First-principles data

Task: estimate the SevenNet-0 (machine-learned potential) result for ScAgSe2 (R-3m).
Answer: enthalpy of formation -1.07 eV/atom

Task: estimate the r2SCAN+D3(BJ) result for C₂Cl₂FNS (P2₁2₁2₁) (ε_biax = +3.6% in the (001) plane, all other strains zero).
Answer: calculated minimum direct band gap 4.017 eV

Q: What does DFT (PBEsol) give for Mg₂Mn₂S₃Se (Cm) (+1% axial strain in the [001] direction)?
A: The cell volume per atom is 22.1 Å³/atom.

Task: estimate the r2SCAN meta-GGA result for Rb₂ZnGeSe₄ (P4₂/mcm).
Answer: total energy with respect to the I4̄2m-ordered phase 139.3 meV/atom

Q: What does DFT-LDA give for CoCuAl2 (I4/mmm) (remark: doubtful: it includes the strain energy of another functional's geometry)?
A: The enthalpy of formation is -0.44 eV/atom.

Task: estimate the HSE06 hybrid DFT result for Y2ZnSnO6 (C2/m).
Answer: mean distance d_avg of the 6 nearest atoms from the Sn site 2.054 Å

Q: What does DFT (PBEsol) give for BaPd2S4 (P21/m) (+1.6% biaxial strain in the (001) plane, other dimensions held)?
A: The calculated minimum direct band gap is 1.124 eV.

Experiment gives C16H10HgN4S4 (C2) at ambient pressure a volume of 12.51 Å³/atom (105 K, diffraction).
Task: estimate the r2SCAN+D4 result for C16H10HgN4S4 (C2) (at 3 GPa).
Answer: cell volume per atom 10.6 Å³/atom

Task: estimate the PBEsol+SOC result for HgCdSeTe (P4̄m2).
Answer: calculated VBM–CBM gap 0.00 eV

Task: estimate the TPSS result for RaCr₂Bi₂ (I4/mmm).
Answer: magnetic moment 0.00 μB per atom

Q: What does DFT (PBEsol) give for Fe2Si (P-3m1) (-0.8% uniaxial strain along [0001])?
A: The magnetic moment is 0.67 μB per atom.

Q: What does SCAN give for a free-standing 2D crystal of stannic sulfide (strained +3% along both in-plane axes)?
A: The E_strain is 19.64 meV/atom and the average in-plane stress (tensile positive) is 2.563 N/m.

Task: estimate the WC result for Zr3CoPd2Ge3 (Amm2) (on the lattice of Ti3CoPd2Ge3).
Answer: N(E) within ~0.2 eV of E_F 0.658 states/eV per atom

Task: estimate the DFT (PBEsol) result for B2 TaRu (Pm3̄m) (at 4.5 GPa).
Answer: N(E) within ~0.2 eV of E_F 1.502 states/eV per atom and Fermi-surface average of v_F 3.555 10⁵ m/s

Q: What does PET-OMAD-S+D3(BJ) (machine-learned potential) give for Cd₃Be₂Se₄Te (R3m)?
A: The B_0 is 57 GPa.

Q: What does PET-OMat-S (machine-learned potential) give for Sn₂PbCdSe₄ (Cmmm)?
A: The minimum optical phonon frequency ω_min at the Γ point (imaginary modes negative) is -31.39 cm-1.

Q: What does DFT-LDA give for Ge₂SeTe (Cm)?
A: The cell volume per atom is 23.3 Å³/atom.

Task: estimate the r2SCAN meta-GGA result for U₄B₃C₅ (Pmm2) (+3.6% axial strain in the [100] direction).
Answer: N(E) within ~0.4 eV of E_F 1.206 states/eV per atom, E_strain 10.24 meV/atom and longitudinal stress in uniaxial tension (+) or compression (−) 7.244 GPa

Task: estimate the MN12-L result for Ti₂Ag (I4/mmm) (-0.75% axial strain in the [100] direction).
Answer: N(E) within ~0.2 eV of E_F 0.631 states/eV per atom and Fermi-surface average of v_F 3.553 10⁵ m/s

Q: What does r2SCAN meta-GGA give for gamma-MoC (P-6m2) (-1% uniaxial strain along [1-100])?
A: The N(E) within ~0.2 eV of E_F is 0.195 states/eV per atom, the Fermi-surface average of v_F is 5.825 10⁵ m/s, the E_strain is 1.906 meV/atom and the longitudinal stress in uniaxial tension (+) or compression (−) is -5.946 GPa.

Task: estimate the EAM (force field) result for Ag₇Al (Fmmm).
Answer: cell volume per atom 17.0 Å³/atom

Q: What does DFT (PBEsol) give for SrRh₂SiGe (I4mm)?
A: The N(E) within ~0.2 eV of E_F is 0.314 states/eV per atom.

Q: What does r2SCAN meta-GGA give for La₆CuAuAl₆Si₄ (P6̄2m) (+1.5% (0001) biaxial strain)?
A: The N(E) within ~0.4 eV of E_F is 0.446 states/eV per atom, the E_strain is 3.676 meV/atom and the mean biaxial stress (tension positive) is 1.617 GPa.

Task: estimate the r2SCAN+D3(BJ) result for HfZr₂PtSe₈ (P1).
Answer: electron band mass 0.76 m₀